DFT results

| formula | space group | case | functional | result | observed |
|---|---|---|---|---|---|
| AlGa2P2Sb | Cm, no. 8 | (100)-plane biaxial strain: +2%, cell clamped out of plane | DFT (r2SCAN) | mean distance to the nearest neighbour 2.434 Å; shortest distance from Sb to its first shell of neighbours 2.626 Å; longest distance from Sb to its first shell of neighbours 2.678 Å | - |
| Al2PtPd | P4/mmm | - | PET-OMat-S (machine-learned potential) | shear modulus (Hill average) 44.50 GPa; Young's modulus (Hill average) 122.3 GPa; elastic constant C11 187.2 GPa; elastic constant C12 153.1 GPa; elastic constant C13 147.1 GPa; elastic constant C33 193.7 GPa | - |
| Co2NiSn3 | C2/m, no. 12 | keeping the Co2NiAl3 lattice | DFT-PBEsol | calculated band gap 0.0 eV | - |
| CuRhSnZr | F-43m, no. 216 | - | DFT-PBEsol | lowest optical phonon at the zone centre (negative if imaginary) 98.89 cm⁻¹ | - |
| gamma-O2Te | - | under uniaxial strain of -2.4% in the [100] direction | DFT (r2SCAN) | static dielectric constant 16 | unstrained O2Te (P41212): static permittivity 23.4 (single crystal, 298 K) |
| Mn2Ni3RhSc2 | Fmmm, no. 69 | - | DFT (r2SCAN) | formation energy -0.5 eV/atom | - |
| CdS2Se2Zn3 | Amm2, no. 38 | - | OFR2 | electron effective mass 0.13 m_e | - |
| Al4InSb5 | Imm2, no. 44 | - | PET-OMat-S (machine-learned potential) | elastic Debye temperature 251.7 K | - |
| Ag3Mg2Y | P4/mmm, no. 123 | - | DFT (r2SCAN) | resistivity from phonons at 300 K (in the basal plane) 9.925 μΩ cm; resistivity from phonons at 300 K (along c) 12.64 μΩ cm; electron-phonon coupling constant λ 0.345; electrons' mean free path at 300 K 11.29 nm | - |
| MgGeN2 | R-3m | +3% biaxial strain in the (10-10) plane | DFT (r2SCAN) | calculated band gap 2.5 eV | MgGeN2 (Pna21): band gap 4.28 eV (film, optical transmittance) |
| B1 OSr | - | -0.8% (001) biaxial strain | r2SCAN+D3(BJ)-ATM | lowest optical phonon at the zone centre (negative if imaginary) 205.8 cm⁻¹; mean electronic relative permittivity 3.527; long-wavelength refractive index (mean over directions) 1.878; birefringence (extraordinary less ordinary index) -0.002 | unstrained OSr (Fm-3m): refractive index 1.87 (at 589.3 nm, 293 K); unstrained OSr (NaCl type, Fm-3m): electronic permittivity 3.31 |
| As3B4Ga2Sb3 | P3m1, no. 156 | -1% (0001) biaxial strain | DFT (r2SCAN) | lowest optical phonon at the zone centre (negative if imaginary) 50.20 cm⁻¹ | - |